DFT (PBEsol) run on Y2Ni8GaAl (#65) finished: wavenumber of the lowest-lying optical phonon at the Brillouin zone centre (negative if imaginary) = 95.76 1/cm
PET-OMat-S (machine-learned potential) run on cubic LaAlO3, +2% biaxial strain in the (001) plane finished: volume = 11.3 Å^3/atom [expt.: unstrained LaAlO3 (Pm-3m): volume 11.11 Å³/atom (diffraction)]